[GGA-PBE] SrMgScCd, film, in (110) orientation,, ~8 Å thick, outermost Sr replaced by Ba: work function = 2.83 eV
[r²SCAN] TaNbCN (space group P3m1), (11-20) surface, 6.0 Å film: work function = 4.09 eV
[TPSS] NbW₂ (space group #139), neutral vacancy on the tungsten sublattice, supercell of 27 atoms, under tungsten-rich conditions (remark: doubtful: it includes the strain energy of another functional's geometry): defect formation energy = 4.35 eV
[LDA] InGaAl2O6 (space group Cm): mean electron mass = 0.31 electron masses
[GGA-PBEsol] Ga2AlPAs2 (space group I-4m2), Si substituting for Al, 1 in 5: substitution energy = 1.66 eV
[PET-OMat-S (machine-learned potential)] GeSi₃O₈ (space group #5), neutral antisite germanium on the silicon sublattice (site 2 of 2), 24-atom supercell, referenced to the pure elements: defect formation energy = 3.60 eV
[GGA-PBE] Pb4SnS5 (space group I4/mmm), (100) surface, 4.2 Å film: ionization potential = 4.76 eV
[GGA-PBE] NaLiSc₂Te₄ (space group #123), bromine substituting for tellurium (next to 2 Na and 4 Sc), 6.25% Br substitution (remark: doubtful: the average over energy may be far from the value at the Fermi level itself, and can even change the other way): density of states within about 0.4 eV of the Fermi level = 0.186 states/eV per atom
[GGA-PBEsol] W, (001) film, about 8 Å thick: density of states within about 0.2 eV of the Fermi level = 0.817 states/eV per atom
[LDA] tin difluoride (SnF₂) (space group #92), (001) surface plane, 8.5 Å thick film: calculated smallest direct gap = 4.364 eV
[GGA-PBE] SnSeTe(112̄0) slab (space group #156), 8.3 Å thick film: work function = 4.58 eV
[revPBE] Pb₄SnSeTe₄(100) slab (space group #44), 9.1 Å thick film (remark: doubtful: it includes the strain energy of another functional's geometry): surface energy = 0.16 J/m²
[GGA-PBEsol] Ti₃CN₂ (space group #164), fluorine substituting for nitrogen, on 1 of 8 sublattice sites (remark: doubtful: it includes the strain energy of another functional's geometry): substitution energy = -0.09 eV
[PET-OMat-S (machine-learned potential)] NaTh3 (space group Pm-3m), Zr substituting for Na, 1 in 8: substitution energy = -1.36 eV
[GGA-PBE] aluminium antimonide (AlSb) (space group #36), neutral antimony self-interstitial, 32-atom supercell at +1.2% (112̄0) epitaxial strain: largest shift of a host atom = 1.611 Å
[HSE06@PBE] quartz (silicon(IV) oxide) (space group #152), (0001) surface plane, 11.0 Å thick film: calculated smallest direct gap = 5.586 eV [measured: bulk SiO2 (P42/mnm): optical gap = 8.75 eV (single crystal, 290 K, optical absorption threshold)]